First-principles data

## K2AgPS4 (I-4), gap: HSE06, wavelength: 1064, thickness: 500
r²SCAN with independent particles and HSE06's gap results
ε∞ (IPA): 4.33

## ThNF (thorium nitride fluoride) (R-3m)
r²SCAN+D4 results
remark: without LO-TO splitting
maximum zone-center phonon frequency (no LO-TO splitting): 562 cm⁻¹

## CsLiHfSe3 (Cmcm)
TASK results
calculated offset of the lowest direct gap above the band gap from the TASK meta-GGA: 0.13 eV

## senarmontite (antimony sesquioxide)
r²SCAN, averaged at 300 K results
direction-averaged hole mass: 4.38 m_e

## LiHoCu2Cl6 (Pmn2_1), NM calculation
r2SCAN meta-GGA results
ρ_calc: 3.61 g/cm3

## YScSe2 (R-3m)
linear response in LDA results
max. Stoner factor: 0.44

## MgGa2 (P-62m)
linear response in PBEsol results
electron-phonon coupling strength: 0.55

## BaPd3Tl2 (P6mm)
linear response in PBEsol results
electron-phonon coupling strength: 0.22

## CaPtH2 (P4/mmm)
DFT (PBEsol) results
atomic volume: 12 Å3/atom

## Na2ThF6 (P321)
r²SCAN+rVV10 results
atomic volume: 13 Å3/atom

## Y2MgSn (Fm-3m), wavelength: 633, thickness: 10
PBEsol, for the best-conducting or the mean polarisation results
lowest plasmon energy (best-conducting or mean polarization): 12.69 eV

## Li2Cd2In (P4/mbm)
r2SCAN meta-GGA results
energy width of the hyperbolic regime: 0.00 eV
C*ab: 3
lightness L*: 92
redness (a*): -2
b*: 1
lowest principal plasma energy: 6.15 eV

## La3InB (Pm-3m)
r2SCAN meta-GGA results
ρ_calc: 5.89 g/cm3
decomposition energy (negative if stable): 195 meV per atom
energy of cohesion: 4.35 eV atom⁻¹
electronic density of states at the Fermi level N(EF): 1.05 per eV per atom

## Th2Te5 (I4/mmm)
r²SCAN+rVV10 results
net magnetic moment μ: 0.0 μB/atom

## Cs3AuSn4 (Pmmn)
HSE06 hybrid DFT results
calculated direct gap Eg^dir: 1.17 eV

## HgZnTe2 (R3m)
r²SCAN+rVV10 results
ρ_calc: 6.91 g/cm3
decomposition energy (negative if stable): 21 meV per atom
energy of cohesion: 2.18 eV atom⁻¹

## CuS (copper(II) sulphide) (Cm)
isotropic Eliashberg theory in PBEsol results
isotropic Eliashberg Tc: 0.0 K
expt.: CuS (CuS type (hexagonal), P63/mmc): superconducting temperature = 1.62 K

## RbHgSeBr (C222_1)
r²SCAN+rVV10 results
electron density-of-states effective mass: 0.48 m_e
electron effective mass in the lightest direction: 0.31 m_e
m*e along the heaviest axis: 2.30 m_e
interband spacing to the next-higher band at the electron band edge: 1.21 eV
hole DOS mass: 2.06 m_e
mh* along the lightest direction: 0.95 m_e

## LuAlF6 (C2/m)
r2SCAN meta-GGA results
ΔHf: -4.1 eV atom⁻¹

## Li2MgGeO4 (P4122)
r2SCAN meta-GGA results
atomic volume: 9 Å3/atom

## PtGa2 (Cmce)
r²SCAN+rVV10 results
atomic volume: 17 Å3/atom
expt.: PtGa2 (Fm-3m): volume = 17.21 Å³/atom (diffraction)

## HfTe (P-6m2)
r²SCAN+rVV10 results
atomic volume: 23 Å3/atom

## AgGaSiSe4 (P222_1)
r2SCAN meta-GGA results
ΔHf: -0.5 eV atom⁻¹

## HBO2 (P1), wavelength: 1064
at 1064 nm, r²SCAN carried to HSE06's gap by Miller's rule results
maximum phase-matched effective nonlinear coefficient at 1064 nm: 1.02 pm/V
d_eff²/n³ for phase-matched SHG at 1064 nm: 0.26 pm²/V²
d_powder(1064 nm): 0.92 pm/V
largest second-harmonic d coefficient for all-parallel polarisations at a fundamental wavelength of 1064 nm: 1.68 pm/V